1. W2NbCN2 (Cm), Cm configuration, 67% heteroatomic pairs: r2SCAN mean atomic volume 11 Å3/atom
2. In3Al4P3As4 (R3m), ε_biax = -1.6% in the (0001) plane: PBEsol mean atomic volume 23 Å3/atom
3. Ti2NbMo3 (Cmmm): PBEsol mean atomic volume 16 Å3/atom
4. CuAlTe2 (I-42d): CHGNet 0.3.0 (machine-learned potential) mean atomic volume 28 Å3/atom
5. BiAlO3 (R3m): r2SCAN mean atomic volume 11 Å3/atom
6. Na5Mn6O12 (P1): PBE+U mean atomic volume 12 Å3/atom
7. Hg5STe4 (I4/mmm): PET-OMat-S (machine-learned potential) mean atomic volume 28 Å3/atom
8. WMoTe4 (P-6m2): rev-vdW-DF2 mean atomic volume 25 Å3/atom
9. Fe4Co3Pd (P4/mmm), P4/mmm configuration, 33% heteroatomic pairs: EAM (force field) mean atomic volume 12 Å3/atom
10. Sr2Pt2Cd (Immm): PET-OMAD-S (machine-learned potential) mean atomic volume 24 Å3/atom; vs experiment: volume = 24.86 Å³/atom (293 K, diffraction)
11. Sr2TaSnO6 (P4/mmm): PBE mean atomic volume 15 Å3/atom
12. Cd5HgTe6 (C2/m): PET-MAD-S 1.6 (machine-learned potential) mean atomic volume 30 Å3/atom
13. Hf2ZrSiO8 (Cm), 10 GPa: PBE mean atomic volume 12 Å3/atom
14. PbSiP2 (P3m1): r²SCAN+rVV10 mean atomic volume 26 Å3/atom
15. HfWSi2 (P4/mmm): PBE mean atomic volume 16 Å3/atom
16. TaCo2Al (P4/mmm): SevenNet-0 (machine-learned potential) mean atomic volume 13 Å3/atom
17. YB6 (Pm-3m): r2SCAN mean atomic volume 10 Å3/atom
18. HgZnS2 (P3m1), -1.6% axial strain in the [0001] direction: PBE mean atomic volume 23 Å3/atom
19. CuInF4 (C2/m), -2.4% biaxial strain in the (001) plane: PBE+D3(BJ) mean atomic volume 14 Å3/atom
20. AlNbO4 (P-4m2): PBE mean atomic volume 10 Å3/atom
21. CaFe2PAs (P3m1), at 4 GPa: PBE mean atomic volume 17 Å3/atom
22. In3GaP4 (P-43m), ε_biax = -2% in the (001) plane: PET-OMat-S (machine-learned potential) mean atomic volume 24 Å3/atom
23. In5P3As2 (R3m), -1.2% biaxial strain in the (0001) plane: GFN1-xTB (tight binding) mean atomic volume 27 Å3/atom
24. one-dimensional long-period superstructure PdCu3 (P4/mmm), 3 GPa: PBEsol mean atomic volume 12 Å3/atom; vs experiment: PdCu3 (P4mm) at ambient pressure: volume = 12.61 Å³/atom (diffraction)
25. Pb3S2Se (P-3m1), ε_biax = +0.8% in the (0001) plane: PET-MAD-S 1.6 (machine-learned potential) mean atomic volume 28 Å3/atom
26. Ba3SnS5 (I4/mcm): PET-OMAD-S+D3(BJ) (machine-learned potential) mean atomic volume 26 Å3/atom
27. Ti3V2Ge3 (P63/mcm), +0.8% uniaxial strain along [0001]: MACE-MPA-0 (machine-learned potential) mean atomic volume 15 Å3/atom
28. NbMo2 (I4/mmm): optB88-vdW mean atomic volume 17 Å3/atom
29. CoPtGeSi (Pm): PET-OMat-S (machine-learned potential) mean atomic volume 14 Å3/atom
30. TiMoN2 (P-6m2), 3 GPa: PET-OMat-S (machine-learned potential) mean atomic volume 10 Å3/atom
31. SnGe4Si (Imm2), ε_biax = +1% in the (001) plane: GFN1-xTB (tight binding) mean atomic volume 25 Å3/atom
32. Pb2ZrTiO6 (Amm2), -1% axial strain in the [100] direction: SevenNet-l3i5 (machine-learned potential) (remark: doubtful: it relaxed to a cell whose proportions differ from the given one's by over 8%) mean atomic volume 15 Å3/atom